{"compound": "WSeTe", "system": "sheet", "method": "rev-vdW-DF2", "remark": "doubtful: the gap is so narrow that the bands may be crossed or inverted", "computed smallest direct gap [eV]": 0.066}
{"compound": "V2WO8", "space_group": "P1", "system": "P1 order with 75% unlike pairs", "method": "r2SCAN", "hole mass (harmonic mean over directions) [m_e]": 2.032, "energy relative to the Cm order with 20% unlike pairs [meV/atom]": 5.677}
{"compound": "Pd4Hf3Si4", "space_group": "Immm", "system": "lattice fixed to that of Nb3Pd4Si4", "method": "PET-OMat-S (machine-learned potential)", "shear modulus (Hill average) [GPa]": 88.81, "Young's modulus (Hill average) [GPa]": 231.8, "Poisson's ratio (Hill average)": 0.305, "longitudinal speed of sound in a polycrystal [km/s]": 5.510, "transverse speed of sound in a polycrystal [km/s]": 2.917, "elastic Debye temperature [K]": 389.1}
{"compound": "Fe5Ca", "space_group": "P6/mmm", "method": "PET-OMat-S (machine-learned potential)", "lowest optical phonon at the zone centre (negative if imaginary) [cm⁻¹]": 136.8}
{"compound": "Sr3In3Ge2NbO14", "space_group": "P321", "method": "r2SCAN", "hole mass (harmonic mean over directions) [m_e]": 4.685}
{"compound": "Cs2SeS2", "space_group": "Cmc2_1", "method": "rSCAN", "remark": "doubtful: it includes the strain energy of another functional's geometry", "formation energy [eV/atom]": -0.97}
{"compound": "YAuCu4", "space_group": "F-43m", "method": "PBEsol", "shear modulus (Hill average) [GPa]": 43.89, "Young's modulus (Hill average) [GPa]": 119.0, "elastic constant C11 [GPa]": 196.4, "elastic constant C12 [GPa]": 107.3, "elastic constant C44 [GPa]": 43.45, "Poisson's ratio (Hill average)": 0.355}
{"compound": "FeSi", "space_group": "P2_1/c", "method": "MS2", "magnetic moment [μB/atom]": 0.45, "experimental value": "FeSi (phase not stated): saturation moment per atom = 0.1 μB (5 K, disordered alloy, per Fe atom, magnetisation measurements)"}
{"compound": "YBa5C6", "space_group": "C2/m", "method": "PET-OMAD-S (machine-learned potential)", "volume [Å³/atom]": 21.8}
{"compound": "MgZn2-type Os2Pu", "method": "LDA", "volume [Å³/atom]": 16.9, "experimental value": "Os2Pu (Fd-3m): volume = 17.79 Å³/atom (diffraction)"}
{"compound": "RuFeCa3O8", "space_group": "R3m", "system": "lattice fixed to that of Ba3FeRuO8", "method": "r2SCAN", "mean distance to the nearest neighbour [Å]": 1.921, "mean distance from the Ca site to its first shell of neighbours [Å]": 2.852}
{"compound": "Mo3SnS2Se6", "space_group": "P3m1", "method": "HLE17", "reflectance at 589 nm [%]": 44.42, "refractive index at 589 nm": 3.954, "extinction coefficient at 589 nm": 1.979, "refractive index at 193 nm": 1.427, "extinction coefficient at 193 nm": 2.141}
{"compound": "Ga4InP4Sb", "space_group": "Imm2", "method": "GFN1-xTB (tight binding)", "volume [Å³/atom]": 24.0}
{"compound": "Zn3HgS3Te", "space_group": "P3m1", "method": "PET-MAD-S 1.6+D3(BJ) (machine-learned potential)", "shear modulus (Hill average) [GPa]": 23.07, "Young's modulus (Hill average) [GPa]": 61.71, "elastic constant C11 [GPa]": 91.97, "elastic constant C12 [GPa]": 48.05, "elastic constant C13 [GPa]": 42.59, "elastic constant C33 [GPa]": 121.8}
{"compound": "LaLi2KI6", "space_group": "R3", "method": "PBEsol", "volume [Å³/atom]": 37.2}
{"compound": "In3Np", "space_group": "Pm-3m", "method": "HSE06", "magnetic moment [μB/atom]": 0.00}
{"compound": "wurtzite-derived Zn2PN3", "system": "-1% biaxial strain parallel to (001)", "method": "HSE06", "longest distance from N to its first shell of neighbours [Å]": 1.715, "strain normal to the (001) plane [%]": 0.596}
{"compound": "IrSe2", "space_group": "R-3m", "method": "LDA", "volume [Å³/atom]": 20.3, "experimental value": "IrSe2 (Pnma): volume = 19.35 Å³/atom (diffraction)"}
{"compound": "MnTiF6", "space_group": "P-1", "system": "-3% biaxial strain in the (010) plane", "method": "HSE12s", "magnetic moment [μB/atom]": 0.00}
{"compound": "PtSn2VSe8", "space_group": "P3m1", "system": "under uniaxial strain of +0.8% in the [0001] direction", "method": "HSEsol", "largest spin moment on one atom [μB]": 1.537}
{"compound": "In2Zr5C3", "space_group": "R-3m", "method": "r2SCAN", "density of states within about 0.2 eV of the Fermi level [states/eV per atom]": 0.242}
{"compound": "Al5Ga3PAs7", "space_group": "Pm", "system": "ε = +1.6% along [001], all other strain components zero", "method": "HSEsol", "computed band gap [eV]": 1.75}
{"compound": "Au3Ge", "space_group": "P6_3/mmc", "method": "PBEsol", "computed band gap [eV]": 0.00}
{"compound": "Mn2CaNP", "space_group": "Cmcm", "method": "WC", "density of states within about 0.2 eV of the Fermi level [states/eV per atom]": 0.619, "spin polarisation near the Fermi level [%]": -21.59, "largest spin moment on one atom [μB]": 0.877}
{"compound": "TeAsI", "space_group": "P21/m", "system": "+2.4% biaxial strain in the (100) plane", "method": "HSE06+D3", "lattice constant a [Å]": 6.825, "lattice constant b [Å]": 4.128, "lattice constant c [Å]": 7.214, "density [g/cm³]": 5.385, "mean distance to the nearest neighbour [Å]": 2.794, "shortest distance from As to its first shell of neighbours [Å]": 2.677}
{"compound": "MgZnHg2Te4", "space_group": "I-42m", "method": "PBEsol", "elastic constant C13 [GPa]": 35.89, "elastic constant C33 [GPa]": 52.14, "elastic constant C44 [GPa]": 21.52, "Poisson's ratio (Hill average)": 0.339, "longitudinal speed of sound in a polycrystal [km/s]": 3.127, "transverse speed of sound in a polycrystal [km/s]": 1.542}
{"compound": "Sn3SiC", "space_group": "Ima2", "system": "under an applied pressure of 1 GPa", "method": "r2SCAN", "volume [Å³/atom]": 20.3}
{"compound": "GaInZnSe2Te2", "space_group": "C2", "method": "r2SCAN", "bulk modulus [GPa]": 36}
{"compound": "Ni3Pd3GeSi5", "space_group": "P4mm", "system": "under uniaxial strain of -2.4% in the [110] direction", "method": "r2SCAN", "volume [Å³/atom]": 12.9}
{"compound": "AlSc2Si2", "space_group": "Immm", "method": "HSE06", "computed band gap [eV]": 0.00}
{"compound": "TiCo2Sn", "space_group": "P4/mmm", "system": "-0.5% biaxial strain in the (001) plane", "method": "HSE06", "remark": "doubtful", "computed band gap [eV]": 0.00}
{"compound": "AlAuGeSe4", "space_group": "I-4", "method": "PBEsol", "hole mass (harmonic mean over directions) [m_e]": 0.220, "shear modulus (Hill average) [GPa]": 20.81, "Young's modulus (Hill average) [GPa]": 53.19, "elastic constant C11 [GPa]": 56.32, "elastic constant C12 [GPa]": 29.13}